Simulation summary

Formula, Space group, Method, Remark, Formation energy [eV per atom], experimental value
Ta3V2CN4, P3m1, DFT-PBEsol, -, -1.09, -
WRe3S6Te2, "P3m1, #156", DFT-HSE06, doubtful: it includes the strain energy of another functional's geometry, -0.24, -
GaAlAsSb, R3m, optB86b-vdW, doubtful: it includes the strain energy of another functional's geometry, -0.23, -
Ti8Fe3Ni, "P422, #89", DFT-PBEsol, -, -0.23, -
LaRuGe3, "I4mm, #107", BEEF-vdW, -, -0.59, -
MoAlN2, I41/amd, DFT-r2SCAN, -, -0.68, -
Cu3SbSe4, "I-42m, #121", vdW-DF2, -, -0.22, "formation enthalpy = -178 kJ/mol (at 298 K, by electromotive force measurements)"
Au2CuSn, R3m, DFT (LDA), doubtful: it includes the strain energy of another functional's geometry, -0.03, -
SrAg2Al2, "I4/mmm, #139", WC, -, -0.29, -
CaGe2Br6, "R-3m, #166", rVV10, -, -1.37, -
TiTaSi, P4/nmm, optB88-vdW, -, -0.45, -
Rb4TeHI, "I4mm, #107", DFT-r2SCAN, -, -1.12, -
Cs5HBr2F2, "C2/m, #12", DFT-HSE06, doubtful: it includes the strain energy of another functional's geometry, -1.86, -
Ca2PtB, "R3m, #160", RPA@r2SCAN, -, -0.38, -
HfAgCu, "I4mm, #107", DFT-r2SCAN, -, -0.02, -
Al2In2NAsSb2, "Fmm2, #42", DFT-r2SCAN, -, -0.26, -